Calculated properties

tetragonal bismuth oxide bromide (P4/nmm) / HSE06+D3 / unit-cell parameter a 3.897 Å / lattice parameter c 8.498 Å / density 7.847 g/cm3 / ⟨dNN⟩ 2.599 Å / shortest bond length from O to its first coordination sphere 2.313 Å / longest O bond length in the first coordination shell 2.313 Å; vs experiment: a = 3.915, c = 8.076 Å (tetragonal), density 8.08 g/cm³ (tetragonal, 298 K)
PtNiTa (C2/m), +3% biaxial strain in the (001) plane / r2SCAN / unit-cell parameter a 4.836 Å / lattice constant b 8.489 Å / lattice parameter c 8.916 Å / density 15.78 g/cm3 / ⟨dNN⟩ 2.566 Å / shortest bond length from Ta to its first coordination sphere 2.490 Å
C6H3Cl2NO2 (P21/m), at 2 GPa / r2SCAN+D3(BJ) / unit-cell parameter a 3.593 Å / lattice constant b 13.22 Å / lattice parameter c 6.607 Å / density 2.046 g/cm3 / ⟨dNN⟩ 1.267 Å / shortest bond length from O to its first coordination sphere 1.226 Å; vs experiment: C6H3Cl2NO2 (P21/m): a = 3.812, b = 13.645, c = 6.898 Å (single crystal, 100 K, single-crystal X-ray diffraction, on the paper's own axes)
Bi2SnZn (Pmmn), +1% uniaxial strain along [001] / r2SCAN / unit-cell parameter a 3.391 Å / lattice constant b 6.076 Å / lattice parameter c 10.70 Å / density 9.070 g/cm3 / ⟨dNN⟩ 3.012 Å / shortest bond length from Zn to its first coordination sphere 2.982 Å